wurtz-stannite Cu₂CdSiSe₄ (uniaxial strain ∥ [010]: +2%) was studied in r2SCAN, where its cell volume per atom equals 22.6 Å3/atom. HfSSe (Pnma, #62) was studied in r2SCAN (remark: doubtful: two programs disagree under PBEsol), where its cell volume per atom equals 21.3 Å3/atom. Within optB88-vdW, Y₃RhGa₃Si₂ (P-62m, #189) is found to have a cell volume per atom of 19.2 Å3/atom. Cd₄SSeTe₂ (R3m, #160) (biaxial ε_∥ = -0.5%, (0001) plane) was studied in Stillinger-Weber (force field), where its cell volume per atom equals 29.7 Å3/atom. CsCl-type CoTi was studied in PBEsol, where its cell volume per atom equals 12.7 Å3/atom. Within PBEsol, YMnRuGe2 (F222) is found to have a cell volume per atom of 16.8 Å3/atom. Mg₂ZnS₃ (P6₃/mcm, #193) was studied in PBEsol, where its cell volume per atom equals 18.5 Å3/atom. Within HSE06, Zr₃Ta₂Al (Cmmm, #65) is found to have a cell volume per atom of 20.3 Å3/atom. LaPtP (P63/mmc) was studied in PBEsol, where its cell volume per atom equals 20.6 Å3/atom. Within r2SCAN, monoclinic AlNbO4 (C2/m) (+2% biaxial strain in the (001) plane) is found to have a cell volume per atom of 12.1 Å3/atom. Within r²SCAN+D3(BJ), magnesium hexafluorostannate (MgSnF₆) (R-3, #148) is found to have a cell volume per atom of 12.9 Å3/atom. Within r²SCAN+rVV10, tin sesquisulfide (Sn₂S₃) (C2/m, #12) is found to have a cell volume per atom of 23.1 Å3/atom. In experiments on Sn2S3 (Pnma), the volume is 23.34 Å³/atom (diffraction). ordered CdS₀.₂₅Se₀.₇₅ (Pm, #6) was studied in Stillinger-Weber (force field), where its cell volume per atom equals 27.0 Å3/atom. Within GFN1-xTB (tight binding), Ga₄PAs₂Sb (I-4, #82) is found to have a cell volume per atom of 24.7 Å3/atom. Within TPSS, L12 TiAl3 (Pm-3m) is found to have a cell volume per atom of 15.5 Å3/atom. Within GFN1-xTB (tight binding), TaSi₅C₆ (P3m1, #156) is found to have a cell volume per atom of 11.7 Å3/atom. In₂Al₂PAs₃ (P-4m2, #115) (biaxial ε_∥ = +1%, (110) plane) was studied in r²SCAN+D4, where its cell volume per atom equals 24.9 Å3/atom. Within SevenNet-0 (machine-learned potential), Hg5Se4Te (R3m) (-2.4% uniaxial strain along [0001]) is found to have a cell volume per atom of 31.8 Å3/atom. La₆Te₄SO (C2/m, #12) was studied in MS-PBEl, where its cell volume per atom equals 29.2 Å3/atom. Within optB86b-vdW, WAgPtNi (I-4m2, #119) is found to have a cell volume per atom of 14.4 Å3/atom. Within PBEsol, LaAlSeS (Pm) is found to have a cell volume per atom of 22.9 Å3/atom. Within MACE-MPA-0 (machine-learned potential), ordered Sr₀.₅Ca₀.₅S₂ (P2/c, #13) is found to have a cell volume per atom of 25.0 Å3/atom. Within PBEsol, Ga₄NAs₂Sb (I-4, #82) is found to have a cell volume per atom of 20.5 Å3/atom. Within r2SCAN, Ba₂LaRuO₆ (P-1, #2) (remark: not the ground state) is found to have a cell volume per atom of 15.7 Å3/atom. Measurements on it find a volume of 15.59 Å³/atom (diffraction).